Computed values

PBE gives rhombohedral NaSiB3 (R-3m, rhombohedral) an E_f of -0.10 eV/atom.

r2SCAN gives hexagonal Zn2BaF6 (P6_3/mcm, hexagonal) a volumetric mass density of 4.57 g/cm³, a decomposition energy (negative if stable) of 22 meV/atom and a cohesion energy of 4.26 eV/atom.

r2SCAN+rVV10 predicts that orthorhombic Ni2KO4 (Pmmn, orthorhombic) (remark: the magnetic order is undecided) has a largest local moment of 0.81 μB and a spontaneous magnetization of 0.14 T.

r2SCAN+U gives trigonal RuFe4KO8 (P-31m, trigonal) a mean atomic volume of 12.3 Å3/atom.

HSE06 predicts that monoclinic Be2MgBP3O12 (C2, monoclinic) has a mean atomic volume of 11.3 Å3/atom.

r2SCAN predicts that tetragonal ZnSc2Si2 (P4/mbm, tetragonal) has a shear modulus μ of 73.3 GPa and a Young's modulus of elasticity of 177 GPa.

r2SCAN+rVV10 predicts that SrNi3O6 (Cm) has a mean atomic volume of 11.9 Å3/atom.

r2SCAN+rVV10 gives orthorhombic ReO3Cl (Pmn2_1, orthorhombic) a total magnetic moment per atom of 0.00 μ_B/atom.

r2SCAN gives orthorhombic LuO2H (Pnma, orthorhombic) a total magnetic moment per atom of 0.00 μ_B/atom.

r2SCAN predicts that FeB2 (Pmmn) has an E_f of -0.11 eV/atom.

a learned potential, on a structure that the potential relaxed and DFT didn't predicts that monoclinic BeLa2O4 (P2_1/m, monoclinic) has a mean atomic volume of the structure optimised with a machine-learned potential and not with DFT of 12.95 Å3/atom, an E_f (MLIP energy and geometry, not DFT-relaxed) of -3.498 eV/atom and a ΔE_MLIP vs. competing phases (MLIP-relaxed, not DFT-relaxed) of 80 meV/atom.

r2SCAN gives cubic MnF2 (Fd-3m, cubic) a largest local moment of 4.26 μB, a spontaneous magnetization of 1.19 T and a FM stabilisation energy against the most favourable competing order of 1 meV per magnetic atom. As measured, MnF2 (P42/mnm) has an ordered moment of 5.04 μB (for Mn, the spin part alone, by magnetic x-ray diffraction).

r2SCAN+rVV10 gives Zr2TiS6 (P-31m) a mean atomic volume of 21.7 Å3/atom.

PBE predicts that hexagonal ThRb2F6 (P-62m, hexagonal) has a mean atomic volume of 18.1 Å3/atom. In the lab, ThRb2F6 (P-62m) shows a volume of 17.29 Å³/atom (diffraction).

r2SCAN+rVV10 predicts that tetragonal NbOF3 (I-4, tetragonal) has a total magnetic moment per atom of 0.00 μ_B/atom.

r2SCAN gives tetragonal RuTa an E_f of -0.35 eV/atom.

r2SCAN predicts that tetragonal PdLiSi (P4/nmm, tetragonal) has a volumetric mass density of 4.63 g/cm³, a cohesion energy of 3.90 eV/atom and a DOS at EF of 0.305 per eV per atom.

r2SCANh predicts that CsCuTh(CN2)3 (P63) has a mean atomic volume of 16.9 Å3/atom.

PBEsol predicts that Cs2Ta4O11 (P3m1) has a mean atomic volume of 14.8 Å3/atom.

r2SCAN predicts that orthorhombic AuLi2As (Cmcm, orthorhombic) has an E_f of -0.64 eV/atom.

PBE gives ThRh3CdS2 (R-3m) a volumetric mass density of 8.87 g/cm³, a decomposition energy (negative if stable) of 100 meV/atom, a cohesion energy of 5.13 eV/atom and a DOS at EF of 0.39 per eV per atom.

PBE gives monoclinic Be7Co2Si2 (Pm, monoclinic) a mean atomic volume of 8.9 Å3/atom.

r2SCAN gives orthorhombic Th2CrN3 (Immm, orthorhombic) a largest local moment of 2.22 μB, a spontaneous magnetization of 0.00 T, a Fermi-level spin polarization magnitude of 0.0 % and a FM stabilisation energy against the most favourable competing order of -269 meV per magnetic atom.

HSEsol predicts that K2TiSe3 (Cmcm) has a mean atomic volume of 29.3 Å3/atom.

PBE gives rhombohedral TaCsF6 (R-3m, rhombohedral) a mean atomic volume of 20.8 Å3/atom.

r2SCAN predicts that RbZnPO4 (P21) has a total magnetic moment per atom of 0.00 μ_B/atom.

r2SCAN predicts that Na3AgBi2O6 (C2) has a mean atomic volume of 13.7 Å3/atom.

PBE predicts that monoclinic FeLiRb2O4 (C2, monoclinic) has a mean atomic volume of 16.6 Å3/atom.

r2SCAN gives tetragonal RuBa2H4 (I4/mmm, tetragonal) a volumetric mass density of 5.12 g/cm³, a decomposition energy (negative if stable) of 66 meV/atom, a cohesion energy of 3.32 eV/atom and a DOS at EF of 0.03 per eV per atom.

r2SCAN gives tetragonal Pt2CsP (P4/nmm, tetragonal) a mean atomic volume of 26.0 Å3/atom.

r2SCAN gives tetragonal Nb5KO8 (P4/m, tetragonal) a mean atomic volume of 12.8 Å3/atom.

r2SCAN predicts that orthorhombic ReVB (Ima2, orthorhombic) has a total magnetic moment per atom of 0.00 μ_B/atom.